ZnIn6SiN8 (P-42m, tetragonal)
functional: GFN1-xTB (tight binding)
volume: 17 Å³/atom

SrCdSn (P6_3mc, hexagonal)
functional: r2SCAN
lowest optical phonon at the zone centre (negative if imaginary): 65.70 cm⁻¹

NaGaP2Se3S3 (P1)
functional: r2SCAN+D3(BJ)
formation energy: -0.6 eV/atom

Sn3SeTe2 (P3m1, trigonal)
functional: PBEsol
lowest optical phonon at the zone centre (negative if imaginary): 29.01 cm⁻¹

Mg2HgPb (Fm-3m, cubic), same cell size and shape as Mg2HgGe
functional: r2SCAN
mean distance to the nearest neighbour: 2.954 Å
mean distance from the Pb site to its 8 nearest neighbours: 2.954 Å

CaFeCoP2 (I-4m2, tetragonal), same cell size and shape as BaFeCoP2
functional: PBEsol+U+SOC
density of states within about 0.2 eV of the Fermi level: 0.460 states/eV per atom

BePb2SSe2 (P-3m1, trigonal)
functional: r2SCAN
formation energy: -0.5 eV/atom

BaNiO2 (Cmcm, orthorhombic), [001], [010] shear strain component = +2.4%
functional: PBEsol
energy relative to the unstrained cell: 0.592 meV/atom
shear stress: 0.517 GPa

Y2ScInN4 (P4mm, tetragonal)
functional: r2SCAN
mean electron effective mass: 0.29 m_e

Sc4CuPd3 (P4/mmm, tetragonal)
functional: PBEsol
remark: without LO-TO splitting
highest zone-center phonon frequency: 266 cm-1

In3Al4P7 (R3m, rhombohedral)
functional: PET-OMat-S (machine-learned potential)
bulk modulus: 71 GPa

Ba2AuN (R3m, rhombohedral)
functional: PET-OMAD-S (machine-learned potential)
lowest optical phonon at the zone centre (negative if imaginary): 53.04 cm⁻¹

TiSi2C3 (P3m1, trigonal), under biaxial strain of +1% in the (10-10) plane, other dimensions fixed
functional: HSE06
computed smallest direct gap: 2.033 eV

CoNiSi2 (P4mm, tetragonal)
functional: RPA@r2SCAN
formation energy: -0.3 eV/atom

L12 Pd3Sn (Pm-3m)
functional: LDA
volume: 15 Å³/atom
expt.: volume 15.61 Å³/atom (diffraction)

MgAlIn2 (I-4m2, tetragonal), -1.5% biaxial strain parallel to (001)
functional: PBEsol
remark: without LO-TO splitting
highest zone-center phonon frequency: 203 cm-1